At the TASK level, a carbon atom occupying a phosphorus lattice site (site 3 of 3) in orthorhombic ordered In0.25Al0.75P0.75As0.25 (space group #25) (substitution level 1/12) shows a calculated max. energy gap near E_F of 2.095 eV and a calculated gap between the highest occupied and lowest unoccupied levels of 0.000 eV.
According to LDA, a phosphorus atom occupying a nitrogen lattice site in hexagonal Al1 Mo2 N1 (space group #194) (with 25% phosphorus) has an average DOS within approximately ±0.4 eV of the Fermi level of 0.665 states/eV per atom.
According to HSE06, cubic Al1 Co2 Ge1 (space group #225) has an average DOS within approximately ±0.4 eV of the Fermi level of 0.228 states/eV per atom, a spin polarization near E_F of 5.29 % and a max. atomic spin moment m_s of 1.008 μB.
At the PBEsol level, a (10-10) film of Ag1 Sn1 Y1 (thickness ≈ 8 Å, Zn substituted for the outermost Ag) shows an electron work function of 4.58 eV.
At the PET-OMat-S (machine-learned potential) level, monoclinic Ag1 Cu1 Mg1 Zn6 (space group #8) shows an arithmetic mean of the Voigt and Reuss shear moduli of 15.80 GPa, a polycrystalline Young's modulus (Hill) of 44.21 GPa, a maximum zone-centre vibrational frequency of the computational cell of 252.6 cm^-1, a Poisson's ratio ν_H in the Hill approximation of 0.399, a polycrystalline longitudinal sound velocity of 3.642 km s⁻¹ and a S-wave velocity of the polycrystalline material of 1.493 km s⁻¹.
At the PBEsol level, MoCo2Al (space group Fm-3m) shows a magnetic moment of 0.64 μB/atom.
According to SCAN+rVV10, monoclinic Cu1 Ga3 Hf3 (space group #12) (remark: doubtful: it includes the strain energy of another functional's geometry) has a ΔH_f of -0.56 eV atom⁻¹.
At the SOGGA level, the (1 1 0) monoclinic Cu2 Hf1 S3 surface (space group #12) (10.8 Å slab) shows a CBM depth below vacuum of 4.44 eV.
According to rVV10, a potassium atom occupying a strontium lattice site in monoclinic Bi2 O4 Sr1 (space group #12) (substitution level 1/4) has an energy of substitution of 4.59 eV.
At the WC level, a sheet of As2Te3 shows an ionization potential (IP) of 4.89 eV.
At the N12 level, a rhodium atom occupying a niobium lattice site in scheelite lanthanum niobate (substitution level 1/8) (remark: doubtful: it includes the strain energy of another functional's geometry) shows an energy of substitution of 9.43 eV.
At the r²SCAN level, the (1 1 0) tetragonal Sc2 Ti1 Zn3 surface (space group #123) (4.6 Å slab) shows an electron work function of 4.00 eV.
According to HSE06, rhombohedral Fe2 Mn1 Ni2 (space group #166) has an average DOS within approximately ±0.2 eV of the Fermi level of 0.260 states/eV per atom, a spin polarization near E_F of -7.66 % and a max. atomic spin moment m_s of 4.031 μB.
Experiment gives CaFeO3 (Pnma) an ordered moment of 3.5 μB (for Fe, the larger of two Fe moments, in a spiral model, at 15 K, by neutron diffraction, on a powder). At the HSE06 level, perovskite calcium ferrate(IV) (space group #62) shows an average DOS within approximately ±0.4 eV of the Fermi level of 0.080 states/eV per atom, a spin polarization near E_F of 99.99 % and a max. atomic spin moment m_s of 3.611 μB.
According to LDA, the (1 0 0) monoclinic ordered Cs0.6Rb0.4I surface (space group #12) (22.9 Å slab) has a calculated band gap E_g of 2.74 eV.
Measurements on undoped Mg2SiO4 (forsterite, Pnma) find a band gap of 8.8 eV (298 K, approximate value). At the HSE06 level, Cr substituting for Si in Mg2SiO4 (space group P-3m1) (1 in 6) shows a calculated max. energy gap near E_F of 4.054 eV, a calculated gap between the highest occupied and lowest unoccupied levels of 4.054 eV, a total magnetic moment per cell of 2 μB and a max. atomic spin moment m_s of 1.658 μB.